Calculated properties

Sr₂V₃O₉ (Cc) by r²SCAN+rVV10 -> volume 13.0 Å³ per atom
orthorhombic BiFeO₃ by r2SCAN -> volume 11.9 Å³ per atom [lab value: BiFeO3 (R3c): volume = 12.40 Å³/atom (10 K, diffraction)]
KCrO₂ (P6₃/mmc) by r²SCAN+U -> volume 12.0 Å³ per atom [lab value: KCrO2 (R-3m): volume = 11.97 Å³/atom (diffraction)]
Mg₃CuZn₂Sn₃ (P3m1) by r2SCAN -> volume 20.9 Å³ per atom